r2SCAN meta-GGA predicts that Cd3Be2Se4Te (space group R3m) has a volume of 25 Å³ per atom.

MS-PBEl predicts that PbSnZnTe3 (space group I4mm) has a density of states within about 0.2 eV of the Fermi level of 0.163 states/eV per atom.

r²SCAN+rVV10 gives C6H6N2O2S (space group P-1) a mean electron mass of 2.37 electron masses.

AM05 predicts that Ti2Ni4CdGa (space group P4/mmm) has a volume of 13 Å³ per atom.

DFT (PBEsol) gives Na4HgP2 (space group R-3m) (+0.75% uniaxial strain along [0001]) a lattice constant a of 4.964 Å, a lattice constant c of 25.58 Å, a density of 3.235 g/cm³, a mean distance to the nearest neighbour of 2.692 Å, a shortest distance from Hg to its first shell of neighbours of 2.389 Å and a longest distance from Hg to its first shell of neighbours of 2.389 Å. Experimentally, unstrained Na4HgP2 (R-3m) has a = 5.008, c = 25.447 Å (diffraction).

DFT (PBEsol) gives InGa2AlP4 (space group P-42m) an energy of formation of -0.4 eV per atom.

DFT (PBEsol) predicts that MgPd5Ag2 (space group I4/mmm) has an elastic constant C33 of 193.3 GPa, an elastic constant C44 of 79.61 GPa, a Poisson's ratio (Hill average) of 0.350, a longitudinal speed of sound in a polycrystal of 4.605 km/s, a transverse speed of sound in a polycrystal of 2.211 km/s and an elastic Debye temperature of 298.7 K.

B3LYP gives LuSiO (space group R-3m) (sheared by +2.25% between the [11-20] and [1-100] axes) a computed band gap of 1.8 eV.

LAK gives PbCuPt2O6 (space group Cmmm) (fixed PbPdPt2O6 cell) a net moment of 0.0 μB per atom.

rVV10 predicts that C18H14O2Se2 (space group P-1) has a mean electron mass of 1.12 electron masses.

HSE06 hybrid DFT gives Zn3SnHg2S6 (space group P1) (-3.6% uniaxial deformation along [100], cell otherwise fixed) a mean distance to the nearest neighbour of 2.384 Å, a shortest distance from Sn to its first shell of neighbours of 2.702 Å and a longest distance from Sn to its first shell of neighbours of 2.861 Å.

r2SCAN meta-GGA gives dicalcium germanate (space group Ama2) a density of 3.831 g/cm³, a mean distance to the nearest neighbour of 1.903 Å, a lattice constant a of 7.657 Å, a lattice constant b of 8.597 Å and a lattice constant c of 5.709 Å. As measured, Ca2GeO4 (γ, olivine type, Pnma) has a density of 3.53 g/cm³.

r2SCAN meta-GGA predicts that ScRh4Al3 (space group R-3m) has a bulk modulus of 195 GPa.

SevenNet-l3i5 (machine-learned potential) predicts that Zr6RuIn2 (space group P-62m) has an elastic constant C44 of 23.08 GPa, a Poisson's ratio (Hill average) of 0.437, a longitudinal speed of sound in a polycrystal of 3.861 km/s, a transverse speed of sound in a polycrystal of 1.290 km/s and an elastic Debye temperature of 155.4 K.

DFT (PBEsol) predicts that YMnCuP2 (space group I-4m2) (remark: not the ground state) has an energy of formation of -0.8 eV per atom.

r2SCAN meta-GGA predicts that W4Cr9 (space group R-3m) ((0001) in-plane biaxial strain of -0.8%) has a strain normal to the (0001) plane of 0.644 %.

r²SCAN+D3(BJ) gives C4H6N2O4 (space group P-1) (at 1 GPa) (remark: doubtful) a hole mass (harmonic mean over directions) of 3.188 m_e.

PBEsol+DMFT gives MnAg3 (space group P4/mmm) (+2.4% shear strain between [110] and [001]) a computed band gap of 0.0 eV.

MACE-MPA-0 (machine-learned potential) gives Fe3Cu5 (space group P2/m) (pressurized to 8 GPa) a volume of 11 Å³ per atom.

SevenNet-l3i5 (machine-learned potential) predicts that CdMg4SeTe4 (space group Imm2) (remark: without LO-TO splitting) has a top optical phonon of 253 cm⁻¹.

HSE06 hybrid DFT gives Na3LiB4C4 (space group P-6m2) a computed band gap of 0.5 eV.

PET-OMat-S (machine-learned potential) gives Ti5VC2 (space group Pm) an energy of formation of -0.4 eV per atom.

SevenNet-0 (machine-learned potential) predicts that NbMo3CN3 (space group P3m1) has an energy of formation of -0.4 eV per atom.

r2SCAN meta-GGA predicts that ordered Ge0.875Si0.125 (space group P-4m2) (+2% [100] uniaxial strain) has a lattice constant c of 11.17 Å, a density of 4.904 g/cm³, a mean distance to the nearest neighbour of 2.441 Å, a shortest distance from Si to its first shell of neighbours of 2.415 Å, a longest distance from Si to its first shell of neighbours of 2.436 Å and a mean transverse strain of -0.306 %.

r2SCAN meta-GGA gives InAlO3 (space group R3c) a hole mass (harmonic mean over directions) of 2.754 m_e.

HSE06 hybrid DFT predicts that Ce2CN2O2 (space group P-3m1) has a net moment of 0.3 μB per atom.

r2SCAN meta-GGA predicts that Zr2Al3 (space group Fdd2) has a density of states within about 0.2 eV of the Fermi level of 0.519 states/eV per atom.

r2SCAN meta-GGA gives Co3Zn2Pb (space group P-3m1) an energy of formation of 0.3 eV per atom.

HSEsol predicts that Rb2Ag2ZrSe4 (space group C222) (pressurized to 2 GPa) has an onset of strong absorption (10 per μm) of 3.341 eV, a reflectance at 589 nm of 18.22 %, a refractive index at 589 nm of 2.489, an extinction coefficient at 589 nm of 0.000, a refractive index at 193 nm of 1.968 and an extinction coefficient at 193 nm of 1.138.

RPA@r²SCAN predicts that SrTiIrGa (space group F-43m) has an energy of formation of -0.1 eV per atom.

GAM gives Pd2B (space group Pnnm) (+2.25% (001) biaxial strain, out-of-plane dimension fixed) a computed band gap of 0.0 eV.

r2SCAN meta-GGA predicts that InCu2Sb (space group P4/mmm) has an energy of formation of 0.2 eV per atom.